DFT results

Calculations on YRh3C (Pm-3m) (-1.5% uniaxial strain along [111]) with PET-OMAD-S (machine-learned potential) yield a mean atomic volume of 13.9 Å^3/atom. With EAM (force field), we obtain for D022 TaAl3 (#139) (-2% [001] uniaxial strain) a mean atomic volume of 16.7 Å^3/atom. Experiment gives unstrained TaAl3 (I4/mmm) a volume of 15.75 Å³/atom (293 K, diffraction). With SevenNet-l3i5 (machine-learned potential), we obtain for cubic Ga4As3N (#215) a mean atomic volume of 19.9 Å^3/atom. Calculations on Ge2ZrTiO6 (R3m) with optB88-vdW yield a calculated VBM–CBM gap of 2.53 eV. With PBE0, we obtain for monoclinic Cd3SeTe2 (#8) (Cm-ordered, unlike-pair fraction 44%) (remark: doubtful: it includes the strain energy of another functional's geometry) a configurational energy relative to the ordered Cm structure containing 39% unlike pairs of 3.159 meV atom⁻¹. With PBEsol, we obtain for orthorhombic MgB2C2 (#58) a mean atomic volume of 9.2 Å^3/atom. With MACE-MPA-0 (machine-learned potential), we obtain for orthorhombic ScPb2TaO6 (#44) (Pmm2-ordered, unlike-pair fraction 100%) a mean atomic volume of 14.2 Å^3/atom. With r2SCAN, we obtain for orthorhombic Ca2GaSn (#38) a density of states within about 0.2 eV of the Fermi energy of 0.269 states/eV per atom and a mean Fermi speed of 4.954 10⁵ m/s. With r2SCAN, we obtain for cubic Ru3Rh (#221) a lowest zone-center optical phonon frequency (negative if imaginary) of 116.3 cm⁻¹. With PBE+D3(BJ), we obtain for trigonal TaSn2S3Se3 (#156) a density of states within about 0.2 eV of the Fermi energy of 0.244 states/eV per atom. Calculations on ScFeGa (Amm2) with PBE yield a largest atomic spin magnetic moment of 1.910 μ_B. With GW (G0W0 from PBE), we obtain for 2H-WSe2 (#194) (3 GPa) a calculated VBM–CBM gap of 1.03 eV. In experiments on WSe2 (2H, P63/mmc) at ambient pressure, the band gap is 1.2 eV (bulk, indirect). With PBEsol, we obtain for trigonal Cd2ZnSeTe2 (#156) (biaxially strained by +1.5% in the (0001) plane) (remark: without LO-TO splitting) a highest phonon wavenumber at q = 0 (without LO–TO splitting) of 188 cm⁻¹. With PET-OMat-S (machine-learned potential), we obtain for LiZr2S4 (C2/m) a shear modulus (VRH average) of 27.29 GPa, a VRH Young's modulus of 67.62 GPa, a Voigt-Reuss-Hill Poisson ratio ν_VRH of 0.239, a polycrystalline longitudinal sound velocity of 4.664 km s⁻¹, a shear sound speed (polycrystalline) of 2.732 km s⁻¹ and a Θ_D (elastic) of 328.9 K. With PBE, we obtain for double perovskite Cs2InSbBr6 (biaxially strained by -3% in the (111) plane) a mean atomic volume of 41.1 Å^3/atom. With PET-MAD-S 1.6 (machine-learned potential), we obtain for monoclinic TaNbGe4 (#3) a shear modulus (VRH average) of 115.3 GPa and a VRH Young's modulus of 271.1 GPa. Calculations on tetragonal HfZr3O8 (#111) (-3% biaxial strain in (110), no Poisson relaxation) with PBEsol yield an average nearest-neighbor distance ⟨d_NN⟩ of 2.060 Å and a smallest first-neighbour distance of hafnium of 2.026 Å. Calculations on tetragonal YSc2GaN4 (#123) with PBE yield a mean atomic volume of 12.1 Å^3/atom. With PW91, we obtain for rhombohedral Hg2STe (#166) (3 GPa) (remark: doubtful: it includes the strain energy of another functional's geometry) a relative enthalpy ΔH vs. the P4/nmm polymorph of 6.57 meV atom⁻¹. With r²SCAN+rVV10, we obtain for trigonal ZrMoSTe3 (#156) (remark: doubtful) a density of states within about 0.2 eV of the Fermi energy of 0.251 states/eV per atom. Calculations on TiSiC2 (Cm) (at 3 GPa) with LDA yield a calculated minimum direct band gap of 0.948 eV. Calculations on orthorhombic K2Sr8Si3S5 (#42) with PBE yield a formation enthalpy of -0.98 eV/atom. With r2SCAN, we obtain for tetragonal Ba2TiPbO6 (#123) a mean atomic volume of 14.2 Å^3/atom. Calculations on LiAlH4 (I41/a) with GW (G0W0 from PBE) yield a calculated minimum direct band gap of 5.632 eV.